* Ni7AlGe2 (I4/mmm), +1.5% biaxial strain in the (001) plane: DFT (PBEsol) N(E) within ~0.2 eV of E$_F$ 0.416 states/eV per atom, strain energy per atom 2.500 meV/atom, average of the two in-plane principal stresses (tension taken as positive) 2.213 GPa
* Zn$_4$Pt$_3$ (R-3m): DFT-LDA N(E) within ~0.2 eV of E$_F$ 0.354 states/eV per atom
* Al$_5$Cu$_3$Pt$_2$ (P4/mmm), +3.6% uniaxial strain parallel to [110]: r2SCAN meta-GGA N(E) within ~0.2 eV of E$_F$ 0.264 states/eV per atom, strain energy per atom 5.936 meV/atom, uniaxial tensile stress (negative in compression) 4.499 GPa
* Ta3Cr2 (I4/mmm), on the lattice of V3Cr2: DFT (PBEsol) N(E) within ~0.2 eV of E$_F$ 0.672 states/eV per atom
* Ni3Au2AgGe2 (Amm2): DFT (PBEsol) N(E) within ~0.2 eV of E$_F$ 0.521 states/eV per atom
* AuNi$_3$Hf$_4$ (Pm): DFT-LDA N(E) within ~0.2 eV of E$_F$ 0.692 states/eV per atom
* PdSe$_2$ (Pnnm): r2SCAN+D3(BJ) N(E) within ~0.2 eV of E$_F$ 0.541 states/eV per atom
* CoIr3 (Pm-3m): OFR2 N(E) within ~0.2 eV of E$_F$ 1.399 states/eV per atom, mean Fermi velocity ⟨v$_F$⟩ 4.069 10⁵ m/s
* VSe$_2$ (P4$_2$/mnm): r2SCAN meta-GGA (remark: doubtful: it relaxed to a cell whose proportions differ from the given one's by over 8%) N(E) within ~0.2 eV of E$_F$ 0.589 states/eV per atom, spin polarization ratio near the Fermi energy 83.07 %, C$_{11}$ 85.37 GPa, C$_{12}$ 95.07 GPa, C$_{13}$ 51.74 GPa, C$_{33}$ 120.5 GPa
* Mn$_3$Hg$_2$Se$_4$Te (Imm2): DFT (PBEsol) N(E) within ~0.2 eV of E$_F$ 0.226 states/eV per atom, spin polarization ratio near the Fermi energy -27.45 %, largest atomic spin magnetic moment 4.317 μB
* NiPdPt$_2$Co$_2$ (P4mm), (001) in-plane biaxial strain of -0.75%: r2SCAN meta-GGA N(E) within ~0.2 eV of E$_F$ 0.890 states/eV per atom, spin polarization ratio near the Fermi energy -67.39 %, largest atomic spin magnetic moment 2.202 μB
* NbTiMoS6 (P3m1), +2% biaxial strain in the (0001) plane: vdW-DF-C09 (remark: doubtful: the average over energy may be far from the value at the Fermi level itself, and can even change the other way) N(E) within ~0.2 eV of E$_F$ 0.512 states/eV per atom
* Ga$_4$AlNAs$_4$ (R3m): HSE06 hybrid DFT N(E) within ~0.2 eV of E$_F$ 0.018 states/eV per atom
* CuAl2-type Sn$_2$Fe: SCAN+rVV10 N(E) within ~0.2 eV of E$_F$ 0.466 states/eV per atom, spin polarization ratio near the Fermi energy -3.23 %, largest atomic spin magnetic moment 2.272 μB [measured: ordered moment 1.7 μB (for Fe, 5 K, magnetic structure in MAGNDATA)]
* AlCo$_3$W$_2$ (P4/mmm): r2SCAN meta-GGA (remark: doubtful: a missing or small moment may come from starting with too little spin, or none) N(E) within ~0.2 eV of E$_F$ 0.411 states/eV per atom
* Zn$_3$Au (Pmm2): DFT-LDA N(E) within ~0.2 eV of E$_F$ 0.227 states/eV per atom, mean Fermi velocity ⟨v$_F$⟩ 12.04 10⁵ m/s
* A15 Mo3Ge (Pm-3n), at 1.5 GPa: r2SCAN meta-GGA N(E) within ~0.2 eV of E$_F$ 0.495 states/eV per atom
* TaTi$_5$ (P-62m), -1.2% uniaxial strain parallel to [0001]: HSE06 hybrid DFT N(E) within ~0.2 eV of E$_F$ 0.913 states/eV per atom, strain energy per atom 1.599 meV/atom, uniaxial tensile stress (negative in compression) -2.551 GPa
* In$_5$CoY (P4/mmm): BLYP N(E) within ~0.2 eV of E$_F$ 0.450 states/eV per atom
* Al$_4$In$_2$CdLa (P4/mmm), +1.5% uniaxial strain parallel to [110]: HSE06 hybrid DFT N(E) within ~0.2 eV of E$_F$ 0.296 states/eV per atom
* SrMg2Ni (Cmcm): r2SCAN meta-GGA (remark: doubtful: the k-mesh, or the interpolation on it, may be too coarse) N(E) within ~0.2 eV of E$_F$ 0.681 states/eV per atom
* Zr2MoSi2 (P4/mbm), +1.8% shear strain between [110] and [001]: DFT (PBEsol) N(E) within ~0.2 eV of E$_F$ 0.361 states/eV per atom, strain energy per atom 2.384 meV/atom, shear stress τ 2.523 GPa
* Sn2LaPt (Cmcm): r2SCAN meta-GGA N(E) within ~0.2 eV of E$_F$ 0.372 states/eV per atom
* GaCoRuV (P4mm): r2SCAN+SOC N(E) within ~0.2 eV of E$_F$ 0.578 states/eV per atom, largest atomic spin magnetic moment 1.127 μB, largest single-atom μ$_{orb}$ (magnitude) 0.036 μB
* cesium tantalum chloride Cs2TaCl6 (P-3m1, #164), constrained to the Cs2TaBr6 lattice: MS-PBEl N(E) within ~0.2 eV of E$_F$ 1.615 states/eV per atom
* Al$_7$Ti$_3$ (C2/m), (001) in-plane biaxial strain of -1.2%: r2SCAN meta-GGA N(E) within ~0.2 eV of E$_F$ 0.442 states/eV per atom, strain energy per atom 3.946 meV/atom, average of the two in-plane principal stresses (tension taken as positive) -3.214 GPa
* PtAg3 (P63/mmc), started as P63/mmc: WC N(E) within ~0.2 eV of E$_F$ 0.301 states/eV per atom
* Cu$_2$Ag$_2$Co (I4/mmm), (001) in-plane biaxial strain of -1%: mTASK N(E) within ~0.2 eV of E$_F$ 0.375 states/eV per atom, spin polarization ratio near the Fermi energy -33.89 %, largest atomic spin magnetic moment 2.008 μB
* CrCl$_3$ (Pm-3m): WC (remark: not the ground state) N(E) within ~0.2 eV of E$_F$ 1.145 states/eV per atom, mean Fermi velocity ⟨v$_F$⟩ 1.452 10⁵ m/s, spin polarization ratio near the Fermi energy 99.65 %, largest atomic spin magnetic moment 2.671 μB [measured: CrCl3 (hexagonal): ordered moment 2.7 μB (for Cr, neutron diffraction)]
* D019 Fe3Ge (P63/mmc): DFT-LDA N(E) within ~0.2 eV of E$_F$ 1.321 states/eV per atom, spin polarization ratio near the Fermi energy -12.44 %, largest atomic spin magnetic moment 1.574 μB [measured: ordered moment 2 μB (hexagonal kagome, Mn3Sn type, for Fe)]
* HgMn$_2$C (R-3m): AM05 N(E) within ~0.2 eV of E$_F$ 0.549 states/eV per atom, mean Fermi velocity ⟨v$_F$⟩ 2.871 10⁵ m/s, spin polarization ratio near the Fermi energy -45.81 %, largest atomic spin magnetic moment 2.400 μB
* Ni$_2$Ag$_3$Mo$_5$ (Cm), under 10 GPa pressure: r2SCAN+rVV10 N(E) within ~0.2 eV of E$_F$ 0.669 states/eV per atom